DFT results

Ga₃Re (space group #65) | DFT-r2SCAN | net magnetization: 0.0 μB per atom
ThNCl (space group P4/nmm) | r²SCAN, of the electrons alone, at long wavelengths | optical birefringence: 0.179 | optical index n: 2.346
NiAs2O6 (space group P-31m) | DFT-r2SCAN | density ρ: 5.79 g/cm^3 | energy above the convex hull of competing phases: -57 meV/atom | cohesive energy Ec: 4.36 eV atom⁻¹
Mo2CuBe3 (space group R-3m) | DFT-PBEsol | ωln: 34.1 meV | clean-limit London penetration depth: 48 nm | clean-limit coherence length: 672 nm | λ × mean-squared phonon energy: 727 meV²
B20 NiSi (space group #198) | DFT-PBEsol | αK_T (PBEsol, 300 K): 7.42 MPa/K
ClLi (space group #194) | DFT-r2SCAN | density ρ: 2.11 g/cm^3 | energy above the convex hull of competing phases: 17 meV/atom | cohesive energy Ec: 3.49 eV atom⁻¹; vs expt.: ClLi (Fm-3m): cohesive energy = 165.2 kcal/mol; ClLi (rock-salt, Fm-3m): density = 2.068 g/cm³ (298 K)
Cu₃I₇Se₂Sn₄ (space group #156) | DFT-r2SCAN | average electron effective mass: 0.61 m₀
CdO₉Sr₃Zn₅ (space group #9) | DFT-r2SCAN | enthalpy of formation: -2.0 eV atom⁻¹
NbO₅PdSb (space group #6) | DFT-HSE06 | calculated band gap: 2.2 eV
BrInMgS₂ (space group #166) | DFT-HSE06 | calculated direct gap Eg^dir: 3.06 eV
MnRbS₂ (space group #15) | DFT-HSE06 | calculated direct gap Eg^dir: 1.47 eV
Na₃O₄V (space group #218) | a learned potential, harmonic, on a structure that the potential relaxed and DFT didn't | lowest Γ-point optical phonon frequency from a machine-learned potential (negative if imaginary): -49 cm^-1 | maximum phonon frequency at Γ from a machine-learned interatomic potential (no NAC): 848 cm^-1 | lowest cell-doubling zone-boundary phonon frequency (MLIP, imaginary modes shown as negative): 21 cm^-1 | imaginary soft-mode frequency from an ML potential (most negative value, 0 if none): -49 cm^-1 | maximum phonon frequency (machine-learning potential): 903 cm^-1
α-TeO2 (space group P41212) | DFT-HSE06 | calculated direct gap Eg^dir: 4.21 eV; vs expt.: smallest direct gap = 3.79 eV (alpha-TeO2 (paratellurite), powder, diffuse reflectance spectroscopy)
BrI₃In₃Tl (space group #6) | r²SCAN+rVV10 | electron effective mass for density of states calculations: 0.43 m₀ | electron effective mass in the lightest direction: 0.19 m₀ | effective electron mass mn* in the direction of largest mass: 0.47 m₀ | vertical energy gap from the conduction band edge to the next band up: 1.06 eV | valence-band DOS effective mass: 0.81 m₀ | effective hole mass mh* along the direction of smallest mass: 0.18 m₀
CaAl2Se4 (space group Cccm) | r²SCAN with independent particles and G0W0's gap | independent-particle electronic dielectric constant: 5.07 | Abbe number: 21.7 | polarization anisotropy of the absorption onset: 0.10 eV | optical absorption coefficient α at 230 nm: 27.35 per μm
HK₂NbO₄ (space group #8) | a learned potential, harmonic, on a structure that the potential relaxed and DFT didn't | lowest Γ-point optical phonon frequency from a machine-learned potential (negative if imaginary): 134 cm^-1 | maximum phonon frequency at Γ from a machine-learned interatomic potential (no NAC): 3793 cm^-1 | lowest cell-doubling zone-boundary phonon frequency (MLIP, imaginary modes shown as negative): 34 cm^-1 | imaginary soft-mode frequency from an ML potential (most negative value, 0 if none): 0 cm^-1 | maximum phonon frequency (machine-learning potential): 3796 cm^-1 | average vibrational frequency calculated with a machine-learned force field: 473 cm^-1